When melilite-type Ca2MgSi2O7 is calculated with revPBE, the bulk modulus K is 76 GPa. Experimentally, it has a bulk modulus of 99 GPa (powder, synchrotron X-ray diffraction below about 1.7 GPa). When B6 Ca1 (Pm-3m, No. 221) is calculated with HSEsol, the bulk modulus K is 158 GPa. Experimentally, B6 Ca1 (Pm-3m) has a bulk modulus of 170 GPa (powder, synchrotron XRD in a diamond anvil cell at room temperature). We ran r²SCAN+rVV10 on Li (Im-3m, No. 229) and found that its bulk modulus K is 13 GPa. In the lab, it shows a bulk modulus of 11.9 GPa (298 K, from elastic constants measured by EBSD-coupled nanoindentation). We ran DFT (LDA) on orthorhombic perovskite ScAlO3 and found that its bulk modulus K is 236 GPa. When it is measured, the bulk modulus is 218 GPa (GdFeO3-type perovskite, isothermal, from high-pressure compression). When monazite NdPO4 is calculated with HSE06+D3, the bulk modulus K is 131 GPa. Experiment gives it a bulk modulus of 127 GPa (polycrystal). When hexagonal HfB2 is calculated with BEEF-vdW, the bulk modulus K is 256 GPa. When HfB2 (P6/mmm) is measured, the bulk modulus is 282 GPa (powder, radial X-ray diffraction under pressure). When B2 TiCo is calculated with DFT-PBE, the bulk modulus K is 168 GPa. In the lab, it shows a bulk modulus of 154 GPa. We ran vdW-DF-cx on rock-salt RbF and found that its bulk modulus K is 26 GPa. Measurements on it find a bulk modulus of 27.33 GPa (rock salt, single crystal, from stiffness constants). We ran DFT-r2SCAN on Ir1 Nb1 (P4/mmm, No. 123) and found that its bulk modulus K is 276 GPa. Experiment gives it a bulk modulus of 301 GPa (CuAu type). When orthorhombic perovskite LaGaO3 is calculated with r²SCAN, Reuss's bound at 300 K, the bulk modulus K is 172 GPa. Experiment gives it a bulk modulus of 165 GPa (second-order Birch-Murnaghan fit to published V-P data). When hexagonal close-packed Mg is calculated with OFR2, the bulk modulus K is 41 GPa. Experiment gives Mg (P63/mmc) a bulk modulus of 35.3 GPa (300 K). When ferroselite (FeSe2) is calculated with DFT-PBEsol, the bulk modulus K is 139 GPa. As measured, it has a bulk modulus of 121.6 GPa (marcasite-type orthorhombic, single crystal, 300 K, single-crystal X-ray microdiffraction in diamond anvil cell). We ran SCAN on hauerite (MnS2) (Pa-3, No. 205) and found that its bulk modulus K is 72 GPa. Measurements on MnS2 (Pa-3) find a bulk modulus of 65.9 GPa (pyrite, powder, 300 K, synchrotron XRD in diamond anvil cell). When N1 Nb1 (Fm-3m, No. 225) is calculated with MS2, the bulk modulus K is 331 GPa. As measured, N1 Nb1 (Fm-3m) has a bulk modulus of 319 GPa (on a polycrystal). We ran DFT-HSE06 on hcp Zn and found that its bulk modulus K is 67 GPa. Measurements on it find a bulk modulus of 69.4 GPa. When orthorhombic EuMnO3 is calculated with revPBE+D3, the bulk modulus K is 159 GPa. When it is measured, the bulk modulus is 170 GPa (orthorhombic perovskite, 300 K, synchrotron powder XRD in diamond anvil cell). When half-Heusler GdPdBi is calculated with AM05, the bulk modulus K is 84 GPa. We ran PBE, Reuss's bound, as under hydrostatic pressure on spherocobaltite (CoCO3) and found that its bulk modulus K is 111 GPa. When it is measured, the bulk modulus is 125 GPa (calcite structure, powder, 300 K, high-pressure energy-dispersive XRD). We ran rev-vdW-DF2, under hydrostatic pressure on scheelite-type BaMoO4 (I41/a, No. 88) and found that its bulk modulus K is 62 GPa. In experiments on it, the bulk modulus is 56 GPa (scheelite, high-pressure synchrotron powder X-ray diffraction). When LiN3 (C2/m) is calculated with optB88-vdW, the bulk modulus K is 39 GPa. In the lab, it shows a bulk modulus of 19.1 GPa (equation of state). We ran HSE06, Reuss's bound, as under hydrostatic pressure on titanite (CaTiSiO5) (C2/c, No. 15) and found that its bulk modulus K is 130 GPa. Measurements on it find a bulk modulus of 131.4 GPa (titanite structure, A2/a, isothermal, high-pressure phase, fit to data above 3.6 GPa, K' fixed at 4, high-pressure X-ray diffraction). We ran AM05 on Ca2 Cu1 O3 (Immm, No. 71) and found that its bulk modulus K is 119 GPa. When alpha-Dy is calculated with RPBE, the bulk modulus K is 39 GPa. Experimentally, it has a bulk modulus of 38.4 GPa. We ran PBE+D3 on C15 ZrCr2 (Fd-3m) and found that its bulk modulus K is 191 GPa. In the lab, it shows a bulk modulus of 162 GPa (C15).